In the lab, Ti (P63/mmc) shows a volume of 17.64 Å³/atom (diffraction). Within GFN1-xTB (tight binding), Ti in Fm-3m is found to have a volume of 18.3 Å³/atom.

Li2GeWO6 in P4/m was studied in revPBE (remark: doubtful), where its hole mass (harmonic mean over directions) equals 2.049 m_e.

Within PET-MAD-S 1.6 (machine-learned potential), W2Mo in P-3m1 ((0001) plane strained biaxially by +0.75%) is found to have an energy relative to the unstrained cell of 2.165 meV/atom and a mean in-plane stress, positive in tension of 2.908 GPa.

Within GGA-PBEsol, ZrNbN2 in P4/mmm ((001) plane strained biaxially by -4.5%) is found to have a strain normal to the (001) plane of 1.775 %.

Fe13Ge3 in Pm-3m was studied in TPSS, where its density of states within about 0.4 eV of the Fermi level equals 0.860 states/eV per atom, its spin polarisation near the Fermi level equals -12.81 % and its largest spin moment on one atom equals 2.425 μB.

Experimentally, MgGeO3 (Pbca) has an optical gap of 5.68 eV (polycrystal, 295 K, diffuse reflectance). Within HSE06@PBE, clinopyroxene MgGeO3 in C2/c is found to have a theoretical band gap of 4.31 eV.

RbAuSe in Cmcm ((100) plane strained biaxially by +1.6%) was studied in GGA-PBEsol (remark: without LO-TO splitting), where its highest zone-center phonon equals 232 cm-1.

Within SCAN, α-Sn in Fd-3m (under uniaxial strain of -0.8% in the [001] direction) is found to have a density of states within about 0.2 eV of the Fermi level of 0.098 states/eV per atom.